First-principles data

Within r2SCAN+rVV10, the Va_Se[0] defect (site 4 of 4) in Pt2SnTiSe8 (C2/m) (periodic cell with 24 atoms) is found to have a mean outward shift of the defect site's first shell of neighbours of 0.045 Å and a largest shift of a host atom of 0.333 Å.
The Al_Zn defect (4-fold site) in In2Zn3Ba2 (C2/m) (1 out of 12) was studied in PBEsol, where its density of states within about 0.4 eV of the Fermi level equals 0.722 states/eV per atom.
Within PBEsol, a (100)-oriented film of Co4FeGe (slab thickness of about 15 Å, indexed in the ordered cell, Co atoms nearest the surface replaced with Ir) is found to have a magnetic moment of 1.1 μB per atom.
The (010) surface of Zr3TiVN5 (Imm2) (4.4 Å film) was studied in PBEsol (remark: not the ground state), where its work function equals 2.7 eV.
Ba3FeTa2O9 (P-3m1) was studied in PBEsol, where its bulk modulus equals 156 GPa.
Within optB88-vdW, C substituting for N (site 2 of 4) in YScN2 (P2/m) (1 in 12) (remark: doubtful: it includes the strain energy of another functional's geometry) is found to have a substitution energy of 3.9 eV.
Within HSE06+D3(BJ), the Sb_I[0] defect in SbSI (C2/m) (36-atom supercell, referenced to the pure elements) (remark: doubtful: it includes the strain energy of another functional's geometry) is found to have a formation energy of 2.6 eV.
Within PBEsol, the (10-10) Sn6CuAu5 surface (P-31m) (slab thickness = 19.3 Å) is found to have a work function of 4.5 eV.
Within PET-MAD-S 1.6 (machine-learned potential), TiSc8C6 (P1) (pair in the middle configuration) is found to have an interaction energy of the pair (negative for attraction) of -0.044 eV.
Within PBEsol, the N_O defect (site 2 of 2) in SnCr2ZnO6 (R3) (1 out of 24) is found to have a substitution energy of 3.4 eV.
The Va_O[0] defect (6-fold site) in KBO2 (R-3c) (48-atom supercell, referenced to the pure elements) was studied in LDA (remark: doubtful: it includes the strain energy of another functional's geometry), where its formation energy equals 6.8 eV.
The Va_N[0] defect (next to 1 Hf and 5 Zr) in MoZr4HfN6 (Pm) (periodic cell with 24 atoms) was studied in r2SCAN, where its mean outward shift of the defect site's first shell of neighbours equals 0.041 Å and its largest shift of a host atom equals 0.075 Å.
The Va_Bi[0] defect in Bi2PtSe (R-3m) (28-atom supercell, referenced to the pure elements) was studied in PBEsol, where its formation energy equals 1.9 eV.
ordered Zn0.25Hg0.75S (P6_3mc) was studied in r2SCAN, where its volume equals 24 Å³ per atom.
The (010) surface of SrBiF5 (C2/c) (8.0 Å film) was studied in PBEsol, where its ionization energy equals 6.1 eV.
Within r2SCAN+rVV10, the (11-20) surface of BaMnP2Se8 (P-3) (9.1 Å film) is found to have a largest spin moment on one atom of 3.792 μB.
Within r2SCAN, TlNi2Se2 (I4/mmm) is found to have a lattice constant a of 3.877 Å and a lattice constant c of 13.37 Å. Measurements on it find a = 3.866 Å (X-ray diffraction).
Within HSE06, the Sn_Pd[0] defect (site 1 of 3) in SnPd5 (Cmmm) (periodic cell with 36 atoms) is found to have a density of states within about 0.4 eV of the Fermi level of 0.367 states/eV per atom.
Within r2SCAN, the Co_Ni defect in NiMo7 (Im-3m) (1 out of 4) (remark: doubtful) is found to have a net spin moment of the cell of 2.5 μB.
Within PET-OMat-S (machine-learned potential), GaAuZr (P6_3mc) is found to have an elastic constant C44 of 62.93 GPa, a Poisson's ratio (Hill average) of 0.290, a longitudinal speed of sound in a polycrystal of 4.301 km/s, a transverse speed of sound in a polycrystal of 2.339 km/s and an elastic Debye temperature of 291.7 K.
the (110) Ag8Y3 surface (C2/m) (slab thickness = 7.6 Å) was studied in HSE06 (remark: doubtful: the cells may differ in a second way, such as a distortion that only some of them made, so their differences needn't come from the stated change), where its density of states within about 0.2 eV of the Fermi level equals 0.488 states/eV per atom.
The Rh_Ir defect (next to 12 Ir) in CuIr3 (P4/mmm) (16.7% Rh substitution) was studied in LDA, where its density of states within about 0.4 eV of the Fermi level equals 0.884 states/eV per atom.
the (10-10) Ga2PtMg6 surface (P-62m) (slab thickness = 20.1 Å) was studied in LDA, where its density of states within about 0.2 eV of the Fermi level equals 0.412 states/eV per atom.
The (001) surface of SrYCuSe3 (P21/m) (8.7 Å film) was studied in HSE06, where its mean distance to the nearest neighbour equals 2.698 Å, its distance between the film's outermost nuclei equals 6.484 Å and its shortest distance between two atoms equals 2.475 Å.